Simulation summary

HSE06@PBE run on GeSn2SiO8 (space group P3) finished: calculated energy gap = 4.3 eV
DFT (PBE) run on NiAs-type CrSb, (10-10) face, d_slab = 13.9 Å finished: calculated energy gap = 0.0 eV [experiment: bulk CrSb (P63/mmc): band gap 0 eV (a metal, no gap)]
DFT (PBE) run on SnGe2STe2 (space group No. 8), (010) face, d_slab = 8.4 Å finished: calculated energy gap = 0.8 eV
optB88-vdW run on ordered Sn0.75Si0.25 (space group No. 115) finished: calculated energy gap = 0.0 eV
DFT (PBE) run on SnSeS (space group Imma), (110) surface, 13.3 Å film finished: calculated energy gap = 0.5 eV [experiment: SnSeS (alloy, P-3m1): band gap 1.59 eV (nanostructure, diffuse reflectance)]
WC run on MgCuAg (space group Imma) finished: calculated energy gap = 0.0 eV
HSE06@PBE run on Ga2AlP3 (space group No. 44), (100) face, d_slab = 7.7 Å finished: calculated energy gap = 2.0 eV
DFT-LDA run on ordered In0.5Ga0.5N (space group No. 166), (10-10) face, d_slab = 5.5 Å finished: calculated energy gap = 0.0 eV [experiment: In0.5Ga0.5N (alloy, wurtzite, P63mc): band gap 1.75 eV (film, 295 K, optical absorption)]
PBE0@PBE run on zabuyelite (Li2CO3), (001) face, d_slab = 11.5 Å finished: calculated energy gap = 7.5 eV [experiment: bulk Li2CO3 (C2/c): optical gap 7.5 eV (roughly, between 7.1 and 7.6 eV by the onset's assumed shape, at 295 K, by reflection electron energy loss spectroscopy)]
DFT (PBE) run on Ti6CN5 (space group No. 65) finished: calculated energy gap = 0.0 eV
GW (G₀W₀@PBE) run on zincblende InP finished: calculated energy gap = 1.1 eV [experiment: band gap 1.35 eV (cubic (-43m))]
DFT-LDA run on brookite TiO2 (space group Pbca), (010) surface, 9.3 Å film finished: calculated energy gap = 2.4 eV [experiment: bulk TiO2 (brookite, Pbca): band gap 3.2 eV (approximate)]